Computed values

Compound & Symmetry & Case & Theory & Remark & Result & experimental value \\
\hline
Sc2Ti2O7 & C2/m & +1.5% uniaxial strain along [100] & HSEsol & - & calculated smallest direct gap 5.516 eV & - \\
AlAg & R-3m & - & revPBE & - & density of states within about 0.2 eV of the Fermi level 0.347 states/eV per atom; mean Fermi velocity 10.30 10⁵ m/s; Drude plasma energy (mean over directions) 8.410 eV; Drude plasma energy (in the basal plane) 8.980 eV; Drude plasma energy (along c) 7.137 eV; resistivity times mean free path, ρλ (mean over directions) 8.229 10⁻¹⁶ Ω m² & - \\
Na2WO4 & Fd-3m & +1.6% biaxial strain in the (001) plane & DFT (PBE) & - & volume 14.4 Å³ per atom & unstrained Na2WO4 (Fd-3m): volume 13.59 Å³/atom (298 K, diffraction) \\
C14 HfOs2 & - & +0.75% [11-20] uniaxial strain & MACE-MPA-0 (machine-learned potential) & - & energy relative to the unstrained cell 0.700 meV/atom; uniaxial stress, positive in tension 1.781 GPa & - \\
CuAg7O4 & R-3m & - & DFT (PBEsol) & - & calculated band gap 0.00 eV & - \\
ScGaAlN3 & I4mm & - & DFT (PBE) & doubtful & mean electron mass 0.28 electron masses & - \\
Si3C2 & Cm & -0.8% [010] uniaxial strain & DFT (PBEsol) & - & calculated band gap 0.00 eV & - \\
YPt2Si2 & I4/mmm & - & DFT (PBEsol) & - & energy of formation -1.09 eV per atom & - \\